Computed values

We ran PBEsol on Mg₅Cd₂S₄Se₃ (R3m) and found that its calculated smallest direct gap is 1.362 eV.

When C20H10N2 (P-1) (at 2 GPa) is calculated with r2SCAN+D3(BJ), the lattice constant a is 3.593 Å, the lattice constant b is 12.21 Å, the lattice constant c is 13.08 Å, the density is 1.617 g/cm³, the mean distance to the nearest neighbour is 1.169 Å and the shortest distance from C to its first shell of neighbours is 1.078 Å. In experiments on C20H10N2 (P-1), a = 3.79, b = 12.861, c = 13.503 Å (100 K, X-ray diffraction, on the paper's own axes).

When Co4Ga (I4/m) (-3.6% biaxial strain in the (001) plane, other dimensions held) is calculated with r²SCAN, the net moment is 1.3 μB/atom.

When elemental phosphorus (R3̄m) (uniaxially strained by +2.4% along [0001], zero transverse strain) is calculated with rVV10, the calculated smallest direct gap is 2.588 eV. In experiments on unstrained P (black phosphorus (orthorhombic), Cmce), the band gap is 0.33 eV (4.4 K, scanning tunneling spectroscopy).